First-principles data

| Compound | Space group | System | lab value | Method | Remark | Result |
|---|---|---|---|---|---|---|
| CuAgS$_2$ | P2$_1$/c, No. 14 | +1.5% equibiaxial strain in (001), other strain components zero | - | DFT (PBE) | - | average nearest-neighbor distance ⟨d$_{NN}$⟩ 2.327 Å; min. S–1NN distance 2.281 Å; maximum first-shell bond length around sulfur 2.571 Å |
| AlN | - | under uniaxial strain of +1% in the [11$\bar{2}$0] direction | unstrained AlN (P63mc): volume 10.43 Å³/atom (diffraction) | PET-MAD-S 1.6 (machine-learned potential) | - | V/N 10.5 Å³/atom |
| VTiSi$_4$ | F222, No. 22 | ε$_{biax}$ = -2.4% in the (100) plane | - | DFT (PBE) | - | density of states within about 0.2 eV of the Fermi energy 0.297 states/eV per atom; energy difference ΔE with respect to the unstrained lattice 20.49 meV per atom; mean in-plane normal stress in the tension-positive convention -10.59 GPa |
| ZnO | P4$_2$/mnm, No. 136 | - | ZnO (P63mc): static permittivity 9 (300 K, bulk material) | revPBE+D3(BJ) | doubtful | static dielectric constant 9.7 |